{"compound": "DyFe4Bi12", "space_group": "Immm, no. 71", "method": "PBE", "mean atomic volume [Å³ per atom]": 26.6}
{"compound": "15R-SiC", "space_group": "R3m", "system": "-1.5% biaxial strain in the (0001) plane", "method": "PBEsol", "harmonic average of the effective mass of holes over crystal directions [m_e]": 0.722, "observed": "unstrained SiC (6H, P63mc): hole mass 1 m_e"}
{"compound": "MgSnN2", "space_group": "R3m, no. 160", "system": "external pressure of 7.5 GPa", "method": "PET-OMAD-S (machine-learned potential)", "remark": "without LO-TO splitting", "top zone-centre optical mode [cm^-1]": 694}
{"compound": "Au", "space_group": "Fm-3m", "system": "at 2 GPa", "method": "PBEsol", "mean atomic volume [Å³ per atom]": 16.8, "observed": "Au (Fm-3m) at ambient pressure: volume 16.88 Å³/atom (293 K, diffraction)"}
{"compound": "K3As5O9", "space_group": "P31m, no. 157", "method": "PBE", "mean atomic volume [Å³ per atom]": 21.7}
{"compound": "LiScS2", "space_group": "R-3m", "system": "-1% biaxial strain in the (0001) plane", "method": "PET-OMAD-S+D3(BJ) (machine-learned potential)", "mean atomic volume [Å³ per atom]": 16.2}
{"compound": "trigonal Te", "space_group": "P3_121, no. 152", "system": "+2% uniaxial deformation along [1-100]", "method": "SevenNet-l3i5+D3(BJ) (machine-learned potential)", "lowest zone-centre optic mode frequency (negative when imaginary) [cm^-1]": 54.51}
{"compound": "CuCoPtNi", "space_group": "Pmmm, no. 47", "method": "vdW-DF-C09", "magnetic moment per atom [μ_B/atom]": 0.65}
{"compound": "CaMnF4", "space_group": "I4/mcm", "system": "+2.4% biaxial strain in the (001) plane, other dimensions held", "method": "r2SCAN", "largest atomic spin magnetic moment [μ_B]": 4.212}
{"compound": "ordered Ta0.5Nb0.5N", "space_group": "P-6m2, no. 187", "system": "-1% biaxial strain parallel to (0001)", "method": "revPBE", "average DOS within approximately ±0.2 eV of the Fermi level [states/eV per atom]": 0.183, "mean carrier speed at the Fermi energy [10⁵ m/s]": 4.205}
{"compound": "ScGaAl2O6", "space_group": "Cm, no. 8", "method": "rSCAN", "remark": "doubtful", "harmonic average of the effective mass of holes over crystal directions [m_e]": 3.573}
{"compound": "Ta2VSi6", "space_group": "C222, no. 21", "method": "MACE-MPA-0 (machine-learned potential)", "compression modulus [GPa]": 227}
{"compound": "ordered PbZr0.5Ti0.5O3", "space_group": "Pmm2, no. 25", "method": "SevenNet-l3i5+D3(BJ) (machine-learned potential)", "remark": "without LO-TO splitting", "top zone-centre optical mode [cm^-1]": 701}
{"compound": "Au3Cu", "space_group": "Pm-3m", "method": "EAM (force field)", "lowest zone-centre optic mode frequency (negative when imaginary) [cm^-1]": 83.38}
{"compound": "InB2N2P", "space_group": "Cm, no. 8", "method": "PET-OMat-S (machine-learned potential)", "remark": "without LO-TO splitting", "top zone-centre optical mode [cm^-1]": 1442}
{"compound": "Hf2Ti2CN3", "space_group": "R-3m, no. 166", "system": "+4.5% uniaxial deformation along [0001]", "method": "SevenNet-l3i5 (machine-learned potential)", "mean atomic volume [Å³ per atom]": 11.1}
{"compound": "In6TeS2Se3", "system": "sheet, -1.2% biaxial strain in its plane", "method": "PBE", "remark": "doubtful", "E_vac − E_CBM [eV]": 4.24}
{"compound": "hcp Ni", "system": "+0.8% uniaxial deformation along [1-100]", "method": "PBEsol", "lattice parameter along the a axis [Å]": 2.460, "cell parameter along the c axis [Å]": 4.006, "D_calc [g/cm^3]": 9.336, "nearest-neighbor distance averaged over all atoms [Å]": 2.440, "minimum first-shell coordination distance d_min of Ni [Å]": 2.440, "distance from Ni to its farthest first-shell neighbor [Å]": 2.460, "observed": "unstrained Ni (Fm-3m): density 8.902 g/cm³ (at STP); unstrained Ni (α, hcp, P63/mmc): a = 2.495, c = 4.088 Å (298 K)"}
{"compound": "LiBaF3", "space_group": "Pm-3m, no. 221", "method": "PBE", "low-frequency dielectric constant": 19.3, "observed": "static permittivity 11.71 (cubic)"}
{"compound": "LaLuO3", "space_group": "P3m1", "method": "MACE-MPA-0 (machine-learned potential)", "single-crystal elastic constant C11 [GPa]": 177.8, "single-crystal elastic constant C12 [GPa]": 144.5, "single-crystal elastic constant C13 [GPa]": 87.78, "single-crystal elastic constant C33 [GPa]": 150.1, "single-crystal elastic constant C44 [GPa]": 63.19}
{"compound": "YInN2", "space_group": "R-3m, no. 166", "method": "PBEsol", "remark": "doubtful: it includes the strain energy of another functional's geometry", "formation enthalpy [eV/atom]": -0.87}
{"compound": "beta1-NiZn", "system": "-1.6% biaxial strain parallel to (001)", "method": "PBE", "mean atomic volume [Å³ per atom]": 12.0, "observed": "unstrained NiZn (P4/mmm): volume 12.19 Å³/atom (diffraction)"}
{"compound": "Nd2NiSi3", "space_group": "P-6m2", "method": "r2SCAN", "remark": "doubtful: it includes the strain energy of another functional's geometry", "formation enthalpy [eV/atom]": -0.71}
{"compound": "ordered Si1.5Ge1.5N4", "space_group": "Cc, no. 9", "method": "HSE06+D3(BJ)", "computed direct band gap [eV]": 5.138}